* FePdAs [No. 189]: RPBE density of states within about 0.2 eV of the Fermi level 1.035 states/eV per atom, spin polarisation near the Fermi level -52.21 %, largest spin moment on one atom 2.741 μB
* CsRbW4O12 [No. 216]: DFT-PBEsol energy of formation -2.20 eV/atom
* InGa2AsSb2 [No. 119]: PET-MAD-S 1.6 (machine-learned potential) volume 28.7 Å³/atom
* Ti5NbC3N3 [P3m1], -1% uniaxial strain along [1-100]: MACE-MPA-0 (machine-learned potential) energy relative to the unstrained cell 1.442 meV/atom, uniaxial stress, positive in tension -4.626 GPa
* W3MoO12 [No. 75], uniaxial [001] strain of -1%: DFT-PBEsol mean transverse strain 0.192 %
* NbPtNi [No. 44]: DFT-PBEsol density of states within about 0.2 eV of the Fermi level 0.691 states/eV per atom, mean Fermi velocity 4.511 10⁵ m/s
* Pb2ZrHfO6 [No. 25]: DFT-PBEsol mean electron mass 0.32 m_e
* Cd2AsCl [No. 166]: DFT-PBE density 5.626 g/cm³, mean distance to the nearest neighbour 2.845 Å, lattice constant a 4.154 Å, lattice constant c 19.86 Å, mean distance from the Cl site to its 6 nearest neighbours 3.078 Å
* ScGaN2 [P3m1], -1% biaxial strain in the (11-20) plane: BLYP energy relative to the unstrained cell 1.996 meV/atom, mean in-plane stress, positive in tension -2.309 GPa
* Sc3Ga2N5 [No. 12]: DFT (LDA) hole mass (harmonic mean over directions) 0.429 m_e
* HfTiB2 [No. 166]: PET-OMAD-S (machine-learned potential) lowest optical phonon at the zone centre (negative if imaginary) 219.5 cm⁻¹
* SrRuO3 [No. 140]: DFT-PBE net moment 0.37 μB/atom; vs expt.: SrRuO3 (orthorhombic distorted perovskite (GdFeO3 type), Pnma): saturation moment per atom 0.28 μB (high-field magnetization)
* CuMnSb [No. 119], uniaxial [110] strain of +1%: DFT-PBE mean transverse strain -0.392 %
* MgCuO2 [No. 99], fixed MgSnO2 cell: PBE+D3(BJ) mean distance to the nearest neighbour 1.942 Å, mean distance from the Cu site to its 4 nearest neighbours 1.942 Å
* Ni2Ag3Cu2Ga [No. 47], ε_biax = -3% in the (001) plane, all other strains zero: PET-OMat-S (machine-learned potential) energy relative to the unstrained cell 22.68 meV/atom, mean in-plane stress, positive in tension -9.319 GPa
* PbBi2SnO6 [No. 146], (10-10)-plane biaxial strain: +1%: RPBE computed smallest direct gap 2.421 eV
* HfZrNbN3 [No. 44], (100)-plane biaxial strain: +1.5%: revPBE volume 12.0 Å³/atom
* WMo3S7Se [No. 156], (0001)-plane biaxial strain: -1%: r²SCAN+rVV10 (remark: doubtful) mean electron mass 0.71 m_e
* C54 TiSi2 [Fddd], +2.4% uniaxial strain along [010]: PET-MAD-S 1.6 (machine-learned potential) volume 14.1 Å³/atom; vs expt.: unstrained TiSi2 (Fddd): volume 14.14 Å³/atom (diffraction)
* LiHTa2O6 [No. 146]: SevenNet-l3i5 (machine-learned potential) (remark: without LO-TO splitting) top optical phonon 1198 cm-1
* Ge4SSeTe2, two-dimensional (2D) nanosheet, +1.6% in-plane biaxial strain: HSE06@PBE computed band gap 1.25 eV
* B2 LuIr [No. 221], (001)-plane biaxial strain: +0.5%: DFT-PBEsol volume 18.3 Å³/atom; vs expt.: unstrained LuIr (Pm-3m): volume 18.50 Å³/atom (diffraction)
* NbSiO4 [No. 109], fixed SiGeO4 cell: DFT-PBEsol (remark: doubtful: a missing or small moment may come from starting with too little spin, or none) density of states within about 0.4 eV of the Fermi level 0.329 states/eV per atom
* monoclinic HfO2 [P21/c]: BLYP computed band gap 4.16 eV; vs expt.: band gap 5.8 eV (monoclinic)
* In5P3As2 [No. 160], at 1.5 GPa: DFT-PBEsol change in volume -2.251 %
* ZrTiSi2 [No. 25]: WC (remark: doubtful: it includes the strain energy of another functional's geometry) energy of formation -0.57 eV/atom
* TaRuCN [P3m1]: DFT-PBE (remark: doubtful: it includes the strain energy of another functional's geometry) energy of formation -0.11 eV/atom
* Ca2TiSnO6 [No. 25], at 4 GPa: DFT-PBEsol (remark: doubtful) hole mass (harmonic mean over directions) 1.545 m_e
* NbP [No. 109], uniaxial [001] strain of -1%: DFT-PBEsol mean transverse strain 0.248 %
* MoCoAl10 [No. 148]: MACE-MPA-0 (machine-learned potential) energy of formation -0.17 eV/atom
* Mo3Mn3Pt2 [P-6m2], +1.6% uniaxial strain along [1-100]: DFT-PBEsol mean transverse strain -0.461 %
* SiGe [No. 8]: DFT-PBE volume 22.1 Å³/atom